Simulation summary

GeSiO4 (Cmmm), -2.4% uniaxial strain along [100] by PBE → volume 8.7 Å³ per atom
Eu₄Rh₇Pb₆ (Im3̄m, cubic) by PBE+U → volume 22.5 Å³ per atom
C (carbon), isolated sheet, uniaxial strain of +1% in the sheet plane, transverse to the shortest primitive vector, no Poisson relaxation by PW91 → work function 4.52 eV
Hf2Au (I4/mmm), -0.75% uniaxial strain along [100] by revTPSS → density of states within about 0.2 eV of the Fermi level 0.350 states/eV per atom, mean Fermi velocity 5.070 10⁵ m/s, energy relative to the unstrained cell 0.497 meV/atom, uniaxial stress, positive in tension -1.119 GPa
Al3PAsSb (P3m1), +1% uniaxial strain along [11-20] by PBE → mean transverse strain -0.239 %
NbRe3S4Te4 (R3m) by r²SCAN+SOC → theoretical band gap 0.00 eV
Ge₃SiC₂ (P3m1, trigonal) by rVV10 → volume 16.1 Å³ per atom
wurtzite aluminum antimonide by SevenNet-0 (machine-learned potential) → elastic constant C44 16.20 GPa
InGaAl2N4 (Cm), +2% biaxial strain in the (001) plane, other dimensions held by PBEsol → theoretical smallest direct gap 1.536 eV
WTiO₄ (P4̄2₁m, tetragonal), (001) biaxial strain, ε∥ = +4.5%, ε⊥ = 0 by PBEsol (remark: doubtful: the average over energy may be far from the value at the Fermi level itself, and can even change the other way) → density of states within about 0.4 eV of the Fermi level 0.491 states/eV per atom
Ca₃AsSb (Pmm2, orthorhombic), (001) plane strained biaxially by +2% by vdW-DF-cx (remark: doubtful) → hole mass (harmonic mean over directions) 0.710 m_e
Ti₂NbN₃ (Cmmm, orthorhombic) by MACE-MPA-0 (machine-learned potential) → shear modulus (Hill average) 131.9 GPa, Young's modulus (Hill average) 339.6 GPa, highest zone-centre vibration of the computed cell 548.6 cm⁻¹, energy relative to the I4/mmm order 6.410 meV/atom, Poisson's ratio (Hill average) 0.287, longitudinal speed of sound in a polycrystal 8.331 km/s
Cu₂InAlO₄ (P3̄m1, trigonal), (101̄0) plane strained biaxially by +2% by GW (G₀W₀@PBE) → theoretical smallest direct gap 2.377 eV
AlGaP₂ (P4̄m2, tetragonal) by LDA (remark: without LO-TO splitting) → top optical phonon 447 cm⁻¹
GaAl₂AsSb₂ (Pm, monoclinic), [010], [100] shear strain component = +1.5% by PW91 → mean electron mass 0.04 electron masses
rock-salt BaTe (Fm-3m) by r2SCAN → volume 44.3 Å³ per atom [measured: volume 42.62 Å³/atom (diffraction)]
ZrSiO₄ (zirconium orthosilicate) (P2₁/c, monoclinic), constrained to the GeSiO₄ lattice by PBE0+D3(BJ) → theoretical band gap 5.68 eV [measured: unstrained ZrSiO4 (body-centred tetragonal, I41/amd): band gap 6.5 eV (approximate)]
FeCoNi (I4mm, tetragonal) by LDA → net moment 1.57 μB per atom [measured: Fe0.333Co0.333Ni0.333 (alloy, Fm-3m): saturation moment per atom 1.702 μB (5 K, SQUID magnetometry)]
In₂GaSe₄, isolated sheet, in-plane εxx = εyy = -1.5% by PBEsol → density of states within about 0.2 eV of the Fermi level 0.440 states/eV per atom, energy relative to the unstrained cell 2.482 meV/atom, mean in-plane stress, positive in tension -1.192 N/m
InS (indium monosulfide) (P6₃/mmc, hexagonal), wurtzite starting geometry by LDA → density of states within about 0.2 eV of the Fermi level 0.476 states/eV per atom, mean Fermi velocity 5.798 10⁵ m/s
BaSrRu2O6 (Amm2), -1.5% biaxial strain in the (100) plane by PBE → density of states within about 0.2 eV of the Fermi level 0.636 states/eV per atom, spin polarisation near the Fermi level -8.53 %, largest spin moment on one atom 0.263 μB, energy relative to the unstrained cell 5.553 meV/atom, mean in-plane stress, positive in tension -4.391 GPa
PbZnSSe (Pmm2, orthorhombic) by revPBE → hole mass (harmonic mean over directions) 0.603 m_e
Pb2TiSnO6 (Fm-3m) by PBE (remark: doubtful: the cell is unstable against strain in DFT) → longitudinal speed of sound in a polycrystal 4.938 km/s, transverse speed of sound in a polycrystal 2.058 km/s, elastic Debye temperature 292.8 K
ScCl₃ (scandium(III) chloride) (R3̄, rhombohedral) by PBE+D3(BJ) (remark: doubtful) → hole mass (harmonic mean over directions) 1.704 m_e